Crystal  Space group  Case  Functional  Remark  Result  expt.
Nb8N5  Cmmm  -  GGA-PBE  -  average DOS within approximately ±0.4 eV of the Fermi level 0.540 states/eV per atom  -
titanium oxide (TiO2)  P42/nmc, tetragonal  -  MS2  doubtful: it includes the strain energy of another functional's geometry  formation enthalpy -3.0 eV/atom  TiO2 (P42/mnm): formation enthalpy = -943.9 kJ/mol (298 K, CODATA review of thermochemical data)
Li2TaNbO6  P4/m  -  MACE-MPA-0 (machine-learned potential)  -  volume 12 Å³/atom  -
rock-salt BaSe  Fm-3m  at 1.5 GPa  GGA-PBEsol  -  direction-averaged hole mass mh (harmonic mean) 0.450 mₑ; m.p. 2342 K  BaSe (Fm-3m) at ambient pressure: melting point = 2053 K
CoSi2  Cmce  -  GGA-PBEsol  -  density 5.189 g cm⁻³; mean nearest-neighbour distance 2.331 angstrom; cell length a 10.33 angstrom; cell parameter along the b axis 5.341 angstrom; c lattice constant 5.341 angstrom; mean radius of the first coordination shell around the silicon site 2.522 angstrom  CoSi2 (fluorite, Fm-3m): density = 4.94 g/cm³ (pycnometry)
Mn2OSe  P-4m2, tetragonal  +1% biaxial strain in the (001) plane  PET-OMat-S (machine-learned potential)  -  total energy per atom referenced to zero strain 4.745 meV/atom; mean biaxial stress (tension positive) 1.340 GPa  -
KCr3Si2O9  Cmcm, orthorhombic  -  PBE+U  -  maximum site-projected spin moment 2.900 μ_B  -
lead zirconium hafnium oxide (Pb3Zr2HfO9)  Amm2, orthorhombic  -  PBE+U  -  me* 0.33 mₑ  -